{"formula": "FeAl", "sg": "Pnma", "xc": "PBEsol", "density [g/cm³]": 5.553, "mean distance to the nearest neighbour [Å]": 2.510, "lattice constant a [Å]": 4.605, "lattice constant b [Å]": 4.183, "lattice constant c [Å]": 5.143, "mean distance from the Al site to its 2 nearest neighbours [Å]": 2.533, "experiment": "FeAl (Pm-3m): density = 5.56 g/cm³"}
{"formula": "InScN₂", "sg": "#187", "xc": "PBEsol", "volume [Å³/atom]": 14}
{"formula": "Ba₂Cu₂PAs", "sg": "#187", "case": "(101̄0) biaxial strain, ε = +3%", "xc": "SCAN+rVV10", "theoretical band gap [eV]": 0.0}
{"formula": "Ca₃Hg₂As₄", "sg": "#12", "case": "keeping the Ca₃Zn₂As₄ lattice", "xc": "LDA", "density of states within about 0.2 eV of the Fermi level [states/eV per atom]": 0.153}
{"formula": "TiTa₂Mo", "sg": "#216", "xc": "r²SCAN", "density of states within about 0.2 eV of the Fermi level [states/eV per atom]": 1.438, "mean Fermi velocity [10⁵ m/s]": 4.701, "shear modulus (Hill average) [GPa]": 47.40, "Young's modulus (Hill average) [GPa]": 131.4, "energy relative to the Immm structure [meV/atom]": 74.99, "Poisson's ratio (Hill average)": 0.386}
{"formula": "C₇H₇NO₃Te", "sg": "#2", "xc": "r2SCAN+rVV10", "formation energy [eV/atom]": -0.1}
{"formula": "ZrV₂N", "sg": "#65", "xc": "WC", "density of states within about 0.2 eV of the Fermi level [states/eV per atom]": 1.069, "mean Fermi velocity [10⁵ m/s]": 2.082}
{"formula": "Rb2AgAuH6", "sg": "I4/mmm", "xc": "PBEsol", "shear modulus (Hill average) [GPa]": 12.06, "Young's modulus (Hill average) [GPa]": 29.51, "elastic constant C11 [GPa]": 34.56, "elastic constant C12 [GPa]": 4.12, "elastic constant C13 [GPa]": 13.28}
{"formula": "PdTaNbTe₆", "sg": "#8", "xc": "r2SCAN+rVV10", "density [g/cm³]": 7.719, "mean distance to the nearest neighbour [Å]": 2.716, "lattice constant a [Å]": 13.72, "lattice constant b [Å]": 3.585, "lattice constant c [Å]": 11.26, "β of the conventional cell [°]": 117.1}
{"formula": "Au₃Cd₄", "sg": "#139", "xc": "MS-B86bl", "density of states within about 0.2 eV of the Fermi level [states/eV per atom]": 0.307}
{"formula": "AlSCl", "sg": "#160", "xc": "r2SCAN+rVV10", "volume [Å³/atom]": 23}
{"formula": "Y₃PtAg₂", "sg": "#123", "xc": "AM05", "remark": "doubtful: it includes the strain energy of another functional's geometry", "formation energy [eV/atom]": -0.6}
{"formula": "Fe₅PdNi₆", "sg": "#71", "xc": "SevenNet-l3i5 (machine-learned potential)", "remark": "without LO-TO splitting", "highest zone-center phonon [cm-1]": 271}
{"formula": "BiInF₆", "sg": "#148", "xc": "RPA@r2SCAN", "formation energy [eV/atom]": -2.5}
{"formula": "geikielite (MgTiO3)", "sg": "R-3", "xc": "SevenNet-l3i5+D3(BJ) (machine-learned potential)", "volume [Å³/atom]": 10, "experiment": "volume = 10.26 Å³/atom (diffraction)"}
{"formula": "LaYO3", "sg": "R-3", "case": "R-3 order with 50% unlike pairs", "xc": "SevenNet-l3i5+D3(BJ) (machine-learned potential)", "volume [Å³/atom]": 16}